Computed values

| Compound | Symmetry | Functional | Remark | Result | expt. |
|---|---|---|---|---|---|
| K5RbS3 | I-4m2 | r2SCAN+rVV10 | - | net moment 0.00 μB per atom | - |
| CrB3O6 | P63/mmc | DFT-r2SCAN | - | volume 12.2 Å³ per atom | - |
| SnRb2Br6 | P4/mnc | DFT-PBE | - | density 3.81 g/cm³; energy above competing phases -49 meV/atom; cohesive energy 2.66 eV/atom | - |
| MnLu2S4 | Fd-3m | PBEsol+DMFT at 600 K | - | magnetic ions' share of the states at the poorer edge of that gap 1 % | - |
| Mn4UP2 | P42/mnm | DFT-r2SCAN | - | largest atomic moment 3.19 μB; magnetisation 0.00 T; size of the spin polarisation at Fermi level 0.0 %; lead of parallel spins over the best other order -189 meV per magnetic atom | - |
| V3N2 | R-3 | DFT-PBE | - | energy of formation -0.94 eV per atom | - |
| Ni4Co5Mg3B6 | P2 | DFT-r2SCAN | the magnetic order is undecided | largest atomic moment 0.31 μB; magnetisation 0.00 T; size of the spin polarisation at Fermi level 0.0 %; lead of parallel spins over the best other order 0.0 meV per magnetic atom | - |
| Cu2PbSr2O5 | Cm | DFT-r2SCAN | - | largest atomic moment 0.47 μB; magnetisation 0.00 T; lead of parallel spins over the best other order -71 meV per magnetic atom | - |
| VCu2TlS4 | P2 | DFT-r2SCAN | - | net moment 0.00 μB per atom | - |
| MgAlF5 | Immm | PBEsol, harmonic | - | lowest optical phonon at Γ (negative if imaginary) by PBEsol 56 cm⁻¹; highest phonon at Γ without the LO shift by PBEsol 745 cm⁻¹; lowest phonon among the waves that double the cell (negative if imaginary) by PBEsol -71 cm⁻¹; most imaginary phonon (negative, or 0 if there is none) by PBEsol -71 cm⁻¹; top of the phonon spectrum by PBEsol 830 cm⁻¹ | - |
| Sn4AgCs3 | Pmmn | DFT-r2SCAN | - | energy of formation -0.36 eV per atom | - |
| Co2Mn2ZrP2 | Pnnm | DFT-r2SCAN | - | density 7.04 g/cm³; cohesive energy 4.78 eV/atom; states at Fermi level 0.66 per eV per atom | - |
| VCl3 | P-1 | r2SCAN+U+rVV10 | - | calculated least direct gap 1.47 eV | VCl3 (R-3): band gap 2.08 eV (film, 1 layer, 4.3 K, scanning tunnelling spectroscopy) |
| MgCu2S2 | P-3m1 | DFT-HSE06 | - | calculated least direct gap 2.28 eV | - |
| NbLiN2 | C2/c | r2SCAN+rVV10 | - | density 5.28 g/cm³; energy above competing phases -38 meV/atom; cohesive energy 5.68 eV/atom | - |
| AlGa2CuO5 | P-6m2 | DFT-HSE06 | - | net moment 0.00 μB per atom | - |